DFT results

AgCa2IO6 in R3
functional: hybrid DFT (HSE06)
theoretical smallest direct gap: 2.978 eV

Ir4P4STe3 in R3
functional: DFT (PBEsol)
theoretical smallest direct gap: 1.339 eV

MgO2Sr in I4_1/amd
functional: DD-r2SCANH
theoretical smallest direct gap: 6.223 eV

O4ScV in Cmcm
functional: M08-SO
theoretical smallest direct gap: 7.913 eV
observed: O4ScV (I41/amd): optical gap 3.49 eV (77 K, lowest band of the luminescence excitation spectrum)

IrNaSe2 in P-3m1
functional: hybrid DFT (HSE06)
theoretical smallest direct gap: 1.971 eV

CdF6Tl2Zn in P4/mmm, pressure: 6 GPa
functional: hybrid DFT (HSE06)
theoretical smallest direct gap: 5.169 eV

AcAs4K2LaLi4 in C2/m
functional: HISS+SOC
theoretical smallest direct gap: 1.611 eV

BeP2Sr2 in Cmc2_1
functional: hybrid DFT (HSE06)
remark: doubtful
theoretical smallest direct gap: 1.293 eV